DFT results

compound & space group & case & experiment & method & remark & result \\
\hline
C₂Ge₃Ta₂Zr₃ & Fmmm, orthorhombic & - & - & DFT (r2SCAN) & - & volume 17 Å³ per atom \\
In2Te5 & I4/m & -1.5% biaxial strain in the (001) plane & unstrained In2Te5 (C2/c): volume = 35.19 Å³/atom (diffraction) & DFT-PBEsol & - & volume 32 Å³ per atom \\
SrCu2O2 & I41/amd & +1.5% biaxial strain in the (001) plane & - & DFT-PBEsol & without LO-TO splitting & highest-frequency Γ mode without LO–TO splitting 611 cm^-1 \\
In₄S₂SeTe₃ & P1, triclinic & +2% biaxial strain in the (010) plane & - & SevenNet-0 (machine-learned potential) & - & frequency of the lowest Γ-point optical mode (negative values denote imaginary frequencies) 34.50 cm^-1 \\